Compound; Symmetry; Case; Functional; Remark; Result; experimental value
Ir2CoAl; -; (11-20) film, about 8 Å thick, with Cu for the outermost Al; GGA-PBEsol; -; "mean density of states in a window of roughly ±0.2 eV centred on E_F 1.152 states/eV per atom; spin polarization near E_F -20.96 %; max. atomic spin moment m_s 1.555 Bohr magnetons"; -
ZrTiNbN3; I4mm; neutral Nb vacancy, 30-atom cell; GGA-PBEsol; -; mean density of states in a window of roughly ±0.4 eV centred on E_F 0.325 states/eV per atom; -
TaSe2; P-6m2; sheet, 2 layers; rev-vdW-DF2; -; electron work function 5.67 eV; TaSe2 (P63/mmc): work function = 5.5 eV (film, 4 layers, in-situ ultraviolet photoemission)
MgCd3STe3; R3m; neutral Mg vacancy, 32-atom cell; HSE; -; "theoretical width of the largest electronic gap close to E_F 1.150 eV; theoretical energy separation between the highest filled and lowest empty states 0.000 eV"; -
La₅NO₂S₄; #12; -; r²SCAN; -; hole effective mass (harmonic mean over directions) 1.968 mₑ; -
In₃Zn₄La₂Mg; #21; Ge dopant on an In site (Ge_In) (4-fold site), substituted fraction x = 1/9; r²SCAN; -; ΔE_sub 0.13 eV; -
Sc4Pd2Al; R-3m; -; r²SCAN; -; mean density of states in a window of roughly ±0.2 eV centred on E_F 0.735 states/eV per atom; -
Mg2HfPt3; P-3m1; neutral Pt-on-Hf antisite, 36-atom cell, from the pure elements; r²SCAN-L; doubtful: it includes the strain energy of another functional's geometry; defect formation enthalpy ΔH_f 1.71 eV; -